DFT (PBEsol) predicts that Ni15Al4Ge in P4/mmm (+1.5% shear strain between [110] and [001]) has a largest spin moment on one atom of 0.002 μB, an energy relative to the unstrained cell of 3.269 meV/atom and a shear stress of 2.025 GPa. PBE+U predicts that Mn2SrBa2O7 in #139 has a largest spin moment on one atom of 3.340 μB. DFT (PBEsol) predicts that CrN in #139 ((001) biaxial strain, ε = +0.5%) has a largest spin moment on one atom of 2.161 μB, an energy relative to the unstrained cell of 0.688 meV/atom and a mean in-plane stress, positive in tension of 3.254 GPa. In experiments on unstrained CrN (phase not stated), the ordered moment is 2.4 μB (for Cr, 77 K). r2SCAN meta-GGA predicts that MnMgRbF6 in #74 has a largest spin moment on one atom of 3.730 μB. PBE+U predicts that FeCaNaF6 in #163 has a largest spin moment on one atom of 4.430 μB. PBE+U predicts that Fe2Mn2O7 in Fdd2 has a largest spin moment on one atom of 4.130 μB. HSE06 hybrid DFT gives MnInO3 in #62 a largest spin moment on one atom of 3.415 μB. Measurements on MnInO3 (hexagonal manganite, P63cm) find an ordered moment of 3.25 μB (for Mn, 1.5 K, neutron powder diffraction). PBE+U predicts that CsCrSiO4 in Pnma has a largest spin moment on one atom of 2.860 μB. PBE+U predicts that VAgLa4O8 in #65 has a largest spin moment on one atom of 1.820 μB. r2SCAN meta-GGA predicts that V2Sr3O6 in #12 has a largest spin moment on one atom of 1.770 μB. r2SCAN meta-GGA gives Ba3CoV2O9 in P-3m1 a largest spin moment on one atom of 2.680 μB. r2SCAN meta-GGA predicts that a two-dimensional (2D) nanosheet of FeAlP2S6 has a largest spin moment on one atom of 2.807 μB. PBE+U gives Mn2Ba2O5 in #46 a largest spin moment on one atom of 4.110 μB. r2SCAN meta-GGA predicts that Mn2K3CsF12 in #115 has a largest spin moment on one atom of 2.820 μB. HSE06 hybrid DFT predicts that VNbO4 in Cmmm (on the lattice of TaNbO4) has a largest spin moment on one atom of 1.353 μB. DFT (PBE) gives Ni6Sr3P2As4 in #71 a largest spin moment on one atom of 0.000 μB. revPBE predicts that PdIrFe2 in #123 (+1.6% (001) biaxial strain, out-of-plane dimension fixed) has a largest spin moment on one atom of 3.011 μB. r2SCAN meta-GGA gives NbMn3Cu2O8 in #186 a largest spin moment on one atom of 4.000 μB. LDA+U predicts that PtNiF6 in #148 (+1.5% (0001) biaxial strain, out-of-plane dimension fixed) has a largest spin moment on one atom of 1.715 μB. HSE06 hybrid DFT predicts that VAuO2 in #166 has a largest spin moment on one atom of 0.827 μB. DFT (PBEsol) predicts that Cr2TiGe6 in #21 ((001) biaxial strain, ε = -4.5%) has a largest spin moment on one atom of 0.952 μB. r2SCAN meta-GGA gives a sheet of VCrI6 a largest spin moment on one atom of 2.913 μB. PBE+D3(BJ) predicts that NiBr2 in #166 (+2.4% (0001) biaxial strain, out-of-plane dimension fixed) has a largest spin moment on one atom of 1.376 μB, an energy relative to the unstrained cell of 8.229 meV/atom and a mean in-plane stress, positive in tension of 2.378 GPa. Experiment gives unstrained NiBr2 (R-3m) an ordered moment of 2 μB (for Ni). r2SCAN meta-GGA predicts that AgFeSi2O6 in C2/c has a largest spin moment on one atom of 4.180 μB. PBE+U predicts that NbNiLiO4 in #95 has a largest spin moment on one atom of 1.790 μB. DFT (PBE) gives CrMgK2F6 in #139 (under an applied pressure of 2.5 GPa) a largest spin moment on one atom of 3.671 μB. PBE+D3(BJ) gives VMoS2Se2 in #156 a largest spin moment on one atom of 0.714 μB. PBE0 predicts that VMn2BiO7 in #8 has a largest spin moment on one atom of 3.793 μB. DFT (PBE) predicts that Co8FeNb3 in #186 has a largest spin moment on one atom of 1.980 μB. r2SCAN meta-GGA predicts that LiNiAlF6 in P321 has a largest spin moment on one atom of 1.790 μB. DFT (PBE) predicts that CeLaBr6 in #174 (+3% strain along [0001], no Poisson relaxation) has a largest spin moment on one atom of 0.992 μB and a uniaxial stress, positive in tension of 1.374 GPa. PBE+U gives ReEu3B7 in #63 a largest spin moment on one atom of 6.650 μB.